We ran r²SCAN on Pt replacing Pd (next to 1 Bi, 7 Pd and 3 Se) in monoclinic BiPd₄Se (C2/m) (1/16 substitution) and found that its lattice parameter a is 7.393 Å, its unit-cell edge length b is 16.10 Å, its unit cell dimension c is 4.611 Å, its average bond length at the dopant site (11 nearest neighbors) is 2.842 Å and its relative change in volume per atom is 0.173 %. We ran r²SCAN on monoclinic strontium dialuminate (C2/c) and found that its lattice parameter a is 13.06 Å, its unit-cell edge length b is 9.030 Å and its unit cell dimension c is 5.549 Å. As measured, it has a = 13.039, b = 9.011, c = 5.536 Å (crystal structure refinement, on the paper's own axes). When Ga replacing Si in trigonal C₄SiTaZr₂ (P3m1) (1/4 substitution) is calculated with r²SCAN, the lattice parameter a is 3.441 Å, the unit cell dimension c is 11.28 Å, the average bond length at the dopant site (4 nearest neighbors) is 2.176 Å and the relative change in volume per atom is 1.025 %. We ran r²SCAN on In replacing Ge (next to 1 C) in monoclinic CGe₄Sn (Cm) (x_In = 6.25%) and found that its lattice parameter a is 13.01 Å, its unit-cell edge length b is 3.767 Å, its unit cell dimension c is 5.585 Å, its avg. dopant–NN distance is 2.197 Å and its relative change in volume per atom is 1.526 %. We ran r²SCAN on orthorhombic Au₄InSb₃ (Cmmm) (remark: doubtful: the k-mesh, or the interpolation on it, may be too coarse) and found that its lattice parameter a is 7.887 Å, its unit-cell edge length b is 11.42 Å and its unit cell dimension c is 4.090 Å. We ran r²SCAN on Ga replacing Ge (3-fold site) in monoclinic Ge₃La₂Pt₂ (P2₁/m) (1/12 substitution) and found that its lattice parameter a is 4.410 Å, its unit-cell edge length b is 7.152 Å, its unit cell dimension c is 9.621 Å, its average bond length at the dopant site (3 nearest neighbors) is 2.535 Å and its relative change in volume per atom is 0.103 %. When Br replacing S (site 2 of 3) in trigonal PtS₃SnTe (P3m1) (1/12 substitution) is calculated with r2SCAN+rVV10, the lattice parameter a is 3.703 Å, the unit cell dimension c is 11.81 Å, the average bond length at the dopant site (3 nearest neighbors) is 2.657 Å and the relative change in volume per atom is 1.710 %. We ran PBEsol on Ta replacing Mg in bridgmanite (magnesium metasilicate) (1/8 substitution) and found that its lattice parameter a is 4.984 Å, its unit-cell edge length b is 6.961 Å, its unit cell dimension c is 4.873 Å, its average bond length at the dopant site (8 nearest neighbors) is 2.273 Å and its relative change in volume per atom is 3.234 %. We ran r²SCAN on La replacing Y (8-fold site) in orthorhombic O₇TaY₃ (Cmcm) (1/12 substitution) and found that its lattice parameter a is 7.445 Å, its unit-cell edge length b is 10.51 Å, its unit cell dimension c is 7.497 Å, its average bond length at the dopant site (8 nearest neighbors) is 2.547 Å and its relative change in volume per atom is 1.131 %. We ran r²SCAN on B replacing C in tetragonal yttrium dicarbide (1/16 substitution) and found that its lattice parameter a is 3.685 Å, its unit cell dimension c is 6.220 Å, its avg. dopant–NN distance is 1.397 Å and its relative change in volume per atom is 1.100 %. When N replacing B in orthorhombic B₂GaTa₅ (Fmmm) (1/8 substitution) is calculated with r²SCAN, the lattice parameter a is 8.891 Å, the unit-cell edge length b is 8.821 Å, the unit cell dimension c is 11.55 Å, the avg. dopant–NN distance is 2.270 Å and the relative change in volume per atom is -0.718 %. When Nb2GaC MAX phase (P63/mmc) is calculated with PBEsol, the lattice parameter a is 3.119 Å and the unit cell dimension c is 13.46 Å. Experimentally, Nb2GaC (P63/mmc) has a = 3.13 Å (H phase (Cr2AlC type)). When Te replacing P (site 1 of 2) in monoclinic Al₃As₂P (Pm) (1/8 substitution) is calculated with r²SCAN, the lattice parameter a is 6.909 Å, the unit-cell edge length b is 3.981 Å, the unit cell dimension c is 9.745 Å, the average bond length at the dopant site (4 nearest neighbors) is 2.686 Å and the relative change in volume per atom is 1.211 %. When tetragonal AgIn₃P₂Te₂ (P-4m2) is calculated with r²SCAN, the lattice parameter a is 4.325 Å and the unit cell dimension c is 12.68 Å. When monoclinic GaLi₅S₄ (P2₁/m) is calculated with HSE06, the lattice parameter a is 6.234 Å, the unit-cell edge length b is 7.796 Å and the unit cell dimension c is 6.879 Å. When Al replacing Ga (5-fold site) in tetragonal AgCa₂Ga₃Pt₄ (P-4m2) (1/12 substitution) is calculated with r²SCAN, the lattice parameter a is 4.114 Å, the unit cell dimension c is 11.16 Å, the average bond length at the dopant site (5 nearest neighbors) is 2.461 Å and the relative change in volume per atom is -0.023 %. When rhombohedral Al₃SnSr₂ (R-3m) is calculated with r²SCAN, the lattice parameter a is 5.803 Å and the unit cell dimension c is 15.26 Å. We ran r²SCAN on W replacing Sc in cubic C₃Sc₄ (I-43d) (1/16 substitution) and found that its lattice parameter a is 7.176 Å, its average bond length at the dopant site (3 nearest neighbors) is 2.109 Å and its relative change in volume per atom is -1.783 %. When Al substituting for Ga in Hf2Mn3Ga (P63/mmc) (1 in 6) is calculated with r²SCAN, the lattice parameter a is 4.926 Å, the unit cell dimension c is 8.187 Å, the average bond length at the dopant site (6 nearest neighbors) is 2.546 Å and the relative change in volume per atom is 0.112 %. When tetragonal AgPtW (P4/nmm) is calculated with r²SCAN, the lattice parameter a is 2.794 Å, the unit cell dimension c is 12.33 Å, the D_calc is 16.79 g/cm^3, the average distance from each atom to its closest neighbor is 2.740 Å and the avg. distance from Ag to its 12 NNs is 2.877 Å. When Pt substituting for Cu in 3R β-CuCNS (R3m) (1 in 8) is calculated with r²SCAN, the lattice parameter a is 3.777 Å, the unit cell dimension c is 16.50 Å, the avg. dopant–NN distance is 1.991 Å and the relative change in volume per atom is 0.186 %. When a slab cut parallel to the (100) plane of GaNi₄Pt₄ (thickness ≈ 8 Å, indices referred to the ordered cell) is calculated with PBEsol, the lattice parameter a is 3.760 Å, the unit-cell edge length b is 7.834 Å, the average distance from each atom to its closest neighbor is 2.479 Å and the thickness between the outermost atoms is 6.522 Å. When Br substituting for S in Cd2HgS2Se (I-4m2) (1 in 10) is calculated with r²SCAN, the lattice parameter a is 4.279 Å, the unit cell dimension c is 18.09 Å, the average bond length at the dopant site (4 nearest neighbors) is 2.975 Å and the relative change in volume per atom is 3.009 %. We ran r²SCAN on Ag replacing Cu in cubic AlCuPtRh (F-43m) (1/8 substitution) and found that its lattice parameter a is 5.998 Å, its average bond length at the dopant site (8 nearest neighbors) is 2.672 Å and its relative change in volume per atom is 1.458 %. When Sb substituting for Si (site 4 of 4) in NbW3Si8 (P4/mmm) (1 in 32) is calculated with r²SCAN, the lattice parameter a is 3.238 Å, the unit cell dimension c is 15.88 Å, the average bond length at the dopant site (10 nearest neighbors) is 2.739 Å and the relative change in volume per atom is 1.356 %. When Te replacing Al in cubic aluminium nitride (F-43m) (1/27 substitution) is calculated with r²SCAN, the lattice parameter a is 4.407 Å, the average bond length at the dopant site (4 nearest neighbors) is 2.202 Å and the relative change in volume per atom is 2.558 %. We ran r2SCAN+D3(BJ) on Pt5SSe8Te (P3m1) and found that its lattice parameter a is 3.745 Å and its unit cell dimension c is 25.99 Å. When tetragonal Ag₅Sc (P4/mmm) is calculated with r²SCAN, the lattice parameter a is 3.458 Å and the unit cell dimension c is 9.090 Å. When orthorhombic As₂CsKP (Fmmm) is calculated with r²SCAN, the lattice parameter a is 8.616 Å, the unit-cell edge length b is 9.970 Å and the unit cell dimension c is 16.32 Å. We ran r²SCAN on Hf replacing vanadium in monoclinic sodium hexafluorovanadate(III) (P2₁/c) (1/4 substitution) and found that its lattice parameter a is 5.504 Å, its unit-cell edge length b is 5.768 Å, its unit cell dimension c is 9.634 Å, its average bond length at the dopant site (6 nearest neighbors) is 2.001 Å and its relative change in volume per atom is 2.921 %. When trigonal Ge₂PtZr₆ (P31m) is calculated with r²SCAN, the lattice parameter a is 7.627 Å and the unit cell dimension c is 3.644 Å. We ran PBEsol on B-Nb2O5 (C2/c) and found that its lattice parameter a is 12.79 Å, its unit-cell edge length b is 4.887 Å and its unit cell dimension c is 5.552 Å. Experimentally, Nb2O5 (C2/c) has a = 12.73 Å (crystal structure determination, on the paper's own axes).